Simulation summary

formula  symmetry  method  volume per atom [A^3/atom]  experiment
orthorhombic perovskite lanthanum chromite  -  DFT (r2SCAN)  11.8  volume = 11.71 Å³/atom (298 K, diffraction)
monoclinic BeBrN₃  P2₁/c, no. 14  DFT (r2SCAN)  17.2  -
orthorhombic B₃BeKN₄  Pmc2₁, no. 26  DFT (r2SCAN)  13.5  -
Li5MgSi2  P-4m2  DFT (r2SCAN)  15.3  -
monoclinic FI₂KO₅  Pc, no. 7  r2SCAN+rVV10  18.0  -
orthorhombic AuNa₂  Fddd, no. 70  DFT (r2SCAN)  24.6  AuNa2 (I4/mcm): volume = 25.31 Å³/atom (diffraction)
rhombohedral F₃SnTl  R3m, no. 160  r2SCAN+rVV10  19.8  -
tetragonal O₈SiSm₂W  I4̄, no. 82  DFT (r2SCAN)  12.3  -
tetragonal CaNiP₂Pd  I4̄m2, no. 119  DFT (r2SCAN)  15.4  -
hexagonal BeNaP  P6₃/mmc, no. 194  DFT (r2SCAN)  17.1  -
cubic Ge₃La₄  I4̄3d, no. 220  DFT (r2SCAN)  29.6  -
tetragonal As₂KZn₂  I4/mmm, no. 139  DFT-PBEsol  22.5  -